crystal; symmetry; system; functional; remark; result; experiment
half-Heusler YNiBi; F-43m; +2% biaxial strain in the (001) plane, other dimensions held; GW (G0W0 from PBE); -; computed smallest direct gap 0.410 eV; -
NaInBiH; P63mc; -; PET-MAD-S 1.6 (machine-learned potential); -; "shear modulus (Hill average) 13.95 GPa; Young's modulus (Hill average) 35.30 GPa; elastic constant C11 59.27 GPa; elastic constant C12 22.66 GPa; elastic constant C13 13.14 GPa; elastic constant C33 28.22 GPa"; -
sodium carbide; P-6m2; -; PBEsol; -; formation energy 2.4 eV/atom; Na2C2 (I41/acd): formation enthalpy = 17.16 kJ/mol (powder, 298.15 K, National Bureau of Standards selected value from thermochemical measurements)
scandium aluminum gallium nitride (ScAl6GaN8); P3m1; [0001] axis strained uniaxially by +2.4%; HSE06; -; "onset of strong absorption (10 per μm) 4.998 eV; reflectance at 589 nm 13.01 %; refractive index at 589 nm 2.128; extinction coefficient at 589 nm 0.000; refractive index at 193 nm 2.563; extinction coefficient at 193 nm 0.538"; -
V-Cr-Al compound V6Cr5Al; Immm; -; r2SCAN; -; formation energy 0.0 eV/atom; -
fluorine; Fmmm; P = 2 GPa; r2SCAN+D3(BJ); doubtful; hole mass (harmonic mean over directions) 2.512 m_e; -
Pt-Ti compound PtTi7; Fm-3m; -; GFN1-xTB (tight binding); -; bulk modulus 153 GPa; -
Ru4Co2PdNi; Amm2; -; HSE06; doubtful: it includes the strain energy of another functional's geometry; formation energy 0.2 eV/atom; -
C18H8Se4; P2_1/c; -; r2SCAN+D3(BJ); -; mean electron effective mass 3.04 m_e; -
Co2Pt3; C2/m; on the lattice of Co2Ni3; r2SCAN; -; net magnetic moment 0.8 μB/atom; -
Ba-Cu-Ga compound BaCu2Ga; R-3m; -; optB86b-vdW; -; volume 22 Å³/atom; -
MgGeBi2; P4/mmm; -; PET-OMat-S (machine-learned potential); -; formation energy 0.1 eV/atom; -